{"compound": "double perovskite IrLa2O6Zn", "system": "under 5 GPa pressure", "method": "r2SCAN", "cell parameter a [Å]": 5.553, "b-axis lattice constant [Å]": 5.667, "c [Å]": 9.568, "D_calc [g cm⁻³]": 8.517, "mean distance to the closest neighbouring atom [Å]": 2.090, "minimum first-shell distance around La [Å]": 2.386, "experiment": "IrLa2O6Zn (P21/c): a = 5.592, b = 5.691 Å (powder, 4 K, neutron Rietveld, on the paper's own axes)"}
{"compound": "Ga5Ni2Pt2Ru", "space_group": "P4mm", "system": "under 2 GPa pressure", "method": "r2SCAN", "cell parameter a [Å]": 3.033, "c [Å]": 14.44, "D_calc [g cm⁻³]": 11.97, "mean distance to the closest neighbouring atom [Å]": 2.551, "minimum first-shell distance around Ru [Å]": 2.561, "distance from ruthenium to the furthest atom in its first coordination sphere [Å]": 3.033}
{"compound": "Fe7Ni", "space_group": "Pmmm", "method": "r2SCAN", "cell parameter a [Å]": 2.850, "b-axis lattice constant [Å]": 4.047, "c [Å]": 8.070, "D_calc [g cm⁻³]": 8.021, "mean distance to the closest neighbouring atom [Å]": 2.468}
{"compound": "Ba3CrO9Ta2", "space_group": "P-3m1", "system": "+1% [0001] uniaxial strain", "method": "r2SCAN", "cell parameter a [Å]": 5.710, "c [Å]": 7.092, "D_calc [g cm⁻³]": 8.042, "mean distance to the closest neighbouring atom [Å]": 2.177, "minimum first-shell distance around Cr [Å]": 2.041, "distance from chromium to the furthest atom in its first coordination sphere [Å]": 2.041}
{"compound": "Al2Co3Mn", "space_group": "Cmmm", "system": "under 8 GPa pressure", "method": "PBEsol", "cell parameter a [Å]": 3.920, "b-axis lattice constant [Å]": 11.77, "c [Å]": 2.800, "D_calc [g cm⁻³]": 7.345, "mean distance to the closest neighbouring atom [Å]": 2.395, "average distance from the Co site to its first coordination shell [Å]": 2.535}
{"compound": "Ba3Hf2S7", "space_group": "I4/mmm", "method": "HSE06", "cell parameter a [Å]": 4.958, "c [Å]": 25.54, "D_calc [g cm⁻³]": 5.255, "mean distance to the closest neighbouring atom [Å]": 2.675, "minimum first-shell distance around Ba [Å]": 3.106, "distance from barium to the furthest atom in its first coordination sphere [Å]": 3.529}
{"compound": "ordered Hf0.5Zr0.5O2", "space_group": "Cmmm", "method": "HSE06", "cell parameter a [Å]": 6.830, "b-axis lattice constant [Å]": 6.846, "c [Å]": 3.226, "D_calc [g cm⁻³]": 7.346, "mean distance to the closest neighbouring atom [Å]": 2.083, "minimum first-shell distance around O [Å]": 2.078}
{"compound": "SrZrTeO6", "space_group": "P312", "method": "HSE06", "cell parameter a [Å]": 5.399, "c [Å]": 5.302, "D_calc [g cm⁻³]": 4.993, "mean distance to the closest neighbouring atom [Å]": 2.013}
{"compound": "Ir2Ti2Y", "space_group": "I4/mmm", "method": "r2SCAN", "cell parameter a [Å]": 4.232, "c [Å]": 10.71, "D_calc [g cm⁻³]": 9.851, "mean distance to the closest neighbouring atom [Å]": 2.680}
{"compound": "Cl6KNa2Y", "space_group": "R3", "system": "+1.5% biaxial strain parallel to (0001)", "method": "HSE06", "cell parameter a [Å]": 7.261, "c [Å]": 19.24, "D_calc [g cm⁻³]": 2.192, "mean distance to the closest neighbouring atom [Å]": 2.728, "minimum first-shell distance around Y [Å]": 2.651, "distance from yttrium to the furthest atom in its first coordination sphere [Å]": 2.654}
{"compound": "As2La4SSe2", "space_group": "C2/m", "system": "-2% [010] uniaxial strain", "method": "r2SCAN", "cell parameter a [Å]": 16.38, "b-axis lattice constant [Å]": 4.310, "c [Å]": 7.457, "D_calc [g cm⁻³]": 5.764, "mean distance to the closest neighbouring atom [Å]": 2.942, "minimum first-shell distance around S [Å]": 2.819}
{"compound": "B2MnO6Sr", "space_group": "R-3", "system": "parallel spin configuration", "method": "PBEsol", "cell parameter a [Å]": 4.791, "c [Å]": 16.25, "D_calc [g cm⁻³]": 4.011, "mean distance to the closest neighbouring atom [Å]": 1.546}
{"compound": "MgSe4Te2Zn5", "space_group": "P31m", "method": "HSE06", "cell parameter a [Å]": 7.204, "c [Å]": 6.825, "D_calc [g cm⁻³]": 4.992, "mean distance to the closest neighbouring atom [Å]": 2.509}
{"compound": "SnSi5C6", "space_group": "R3", "method": "r2SCAN", "cell parameter a [Å]": 5.466, "c [Å]": 15.53, "D_calc [g cm⁻³]": 4.105, "mean distance to the closest neighbouring atom [Å]": 1.904, "minimum first-shell distance around Si [Å]": 1.860, "distance from silicon to the furthest atom in its first coordination sphere [Å]": 1.969}
{"compound": "C16H11BrO", "space_group": "P2_1/c", "system": "under 1.5 GPa pressure", "method": "HSE06+D3", "cell parameter a [Å]": 8.862, "b-axis lattice constant [Å]": 7.863, "c [Å]": 17.05, "D_calc [g cm⁻³]": 1.791, "mean distance to the closest neighbouring atom [Å]": 1.175, "minimum first-shell distance around Br [Å]": 1.919}
{"compound": "Au3Bi4La3", "space_group": "I-43d", "method": "HSE06", "cell parameter a [Å]": 10.36, "D_calc [g cm⁻³]": 11.03, "mean distance to the closest neighbouring atom [Å]": 2.989, "minimum first-shell distance around Au [Å]": 2.911, "distance from gold to the furthest atom in its first coordination sphere [Å]": 3.171}